DFT results

PBEsol+DMFT at 600 K with a fixed double counting, paramagnetic gives L12 Ni3Ge (Pm-3m) (double counting: fixed, bands: pbesol, kelvin: 600) a DMFT-calculated electronic gap of the paramagnet of 0.0 eV, a m*/m_band (DMFT) of 1.55, a Sommerfeld parameter γ per f.u. in dynamical mean-field theory (DMFT) of 7.8 mJ/(mol K²), a maximum single-axis long-lived local moment of the paramagnetic phase from DMFT of 0.08 μB and a maximum DMFT instantaneous local moment √⟨m_z²⟩ of 1.00 μB.
r2SCAN+rVV10 predicts that TaNiTe₅ (Cmcm) has an E_f of -0.33 eV per atom.
Experimentally, Ba2GeS4 (Pnma) has a density of 4.15 g/cm³ (orthorhombic). r2SCAN+rVV10 gives Ba₂GeS₄ (Pnma) a calculated density of 4.20 g/cc, an energy relative to the most stable decomposition products of 15 meV per atom and a cohesive energy Ec of 4.70 eV per atom.
r2SCAN+U gives CrGeO₄ (I4₁md) (remark: not an altermagnet) a current spin polarization along the optimal direction of 0.00 %, a maximal altermagnetic spin-splitting energy of 0.00 eV and an average altermagnetic spin splitting of 0.000 eV.
PBEsol+DMFT at 600 K with a fixed double counting gives Fe₃Ru (P6̄m2) a magnetic-ion contribution to the states at the poorer edge of the DMFT gap (0 if there is no gap or a wide band sets it) of 0.00 %.
r2SCAN+U predicts that CoV3O8 (Iba2) has a calculated density of 3.81 g/cc and an energy relative to the most stable decomposition products of -6 meV per atom.
r2SCAN predicts that the (120) surface of ZnAlON (Pmn21) has an E_surf of 1.89 J/m^2.
r2SCAN gives VFe₃Si₂ (C2/m) a highest magnetic moment on any atom of 0.96 μB, a magnetization of 0.00 T and an absolute DOS spin polarization at EF of 0.00 %.
PBEsol+U+V (U and V by linear response) predicts that InV₂O₆ (C2/m) (element: V) has a maximum atomic moment m_max within PBEsol+U+V of 0.74 μB.
r2SCAN+rVV10 predicts that the (102) face of POBr₂F (phosphoryl dibromide fluoride) (P2₁/c) (remark: perhaps lowered by a distortion) has an E_surf of 0.12 J/m^2.
PBEsol gives VCr2C2 (Cmc21) a compression modulus of 323 GPa.
Experiment gives MnFeAl2 (alloy, Pm-3m) a saturation moment per atom of 0.44 μB (2 K, SQUID). r2SCAN gives MnFeAl₂ (P4/mmm) a magnetic moment of 0.00 μ_B/atom.
r2SCAN+rVV10 predicts that Ca3Bi2O (Pbam) has an atomic volume of 26.4 Å³/atom.
r2SCAN gives Fe₅AlSi₄ (P2₁2₁2₁) a compression modulus of 195 GPa.
r2SCAN predicts that Nb₂S (P4/nmm) has a calculated density of 6.83 g/cc, an energy relative to the most stable decomposition products of 28 meV per atom, a cohesive energy Ec of 6.04 eV per atom and a DOS at EF of 0.70 per eV per atom.
r2SCAN gives Ti₃MoC₄ (R3̄m) an atomic volume of 10.2 Å³/atom.
derived from the RPA on a second structure type (on r2SCAN's orbitals) predicts that YPtBi (F-43m) has a magnitude of the RPA energy difference from the ZrBeSi-type phase of 291 meV per atom.
DFT (HSE06) predicts that Ruddlesden–Popper Sr₃V₂O₇ (I4/mmm) has a HSE06 band gap before the G0W0 quasiparticle correction of 1.99 eV.
r2SCAN predicts that VRh₈ (I4/mmm) has an E_f of -0.19 eV per atom.
r2SCAN predicts that Ni2Pd3 (C2/c) has a magnetic moment of 0.55 μ_B/atom.
HSE06, on the structure from r2SCAN+U, of the electrons alone, at long wavelengths predicts that tetragonal spinel cobalt manganite has a refractive index (RI) of 2.209 and a birefringence Δn of 0.295.
r2SCAN predicts that the (010) surface of Mn2Co3Si (Cmmm) has an E_surf of 2.05 J/m^2.
r2SCAN predicts that scheelite-type hafnium germanate has an E_f of -2.84 eV per atom.
r2SCAN gives Laves phase RbBi₂ an E_f of -0.36 eV per atom.
r2SCAN gives the (013) face of CaSc₄O₆ (Cmcm) a workfunction of 3.44 eV.
r2SCAN gives the (120) surface of MnGeO3 (Pnma) a valence band maximum below the vacuum level of 5.37 eV.
r2SCAN+DMFT at 600 K with a fixed double counting, paramagnetic gives Y₂Co₃P₄ (Cmce) (double counting: fixed, bands: r2scan, kelvin: 600) a DMFT-calculated electronic gap of the paramagnet of 0.0 eV, a maximum single-axis long-lived local moment of the paramagnetic phase from DMFT of 0.55 μB and a maximum DMFT instantaneous local moment √⟨m_z²⟩ of 1.41 μB.
r2SCAN+rVV10 predicts that the (0001) face of TlYSe₂ (R3̄m) (remark: may be polar) has an E_surf of 0.85 J/m^2.
r2SCAN predicts that the (201) face of Sc₄SiS₂ (Cmmm) has a workfunction of 3.33 eV.
As measured, Nd2Fe17N3 (R-3m) has a saturation magnetisation of 1.6 T (Th2Zn17 type, nitrogen content slightly below 3). r2SCAN predicts that Nd₂Fe₁₇N₃ (R3̄m) (remark: 4f moments left out) has a highest magnetic moment on any atom of 3.02 μB, a magnetization of 1.86 T, an absolute DOS spin polarization at EF of 3 % and an energetic preference for ferromagnetism over the lowest-lying alternative ordering of 155 meV per magnetic atom.
r2SCAN+rVV10 predicts that Ag₂SnF₇ (C2/c) (remark: the magnetic order is undecided) has a highest magnetic moment on any atom of 0.33 μB, a magnetization of 0.09 T and an energetic preference for ferromagnetism over the lowest-lying alternative ordering of 0.0 meV per magnetic atom.
the RPA on formation and cohesion (on r2SCAN's orbitals) gives CaLaPt (Pnma) a formation energy in the random phase approximation of -0.706 eV per atom.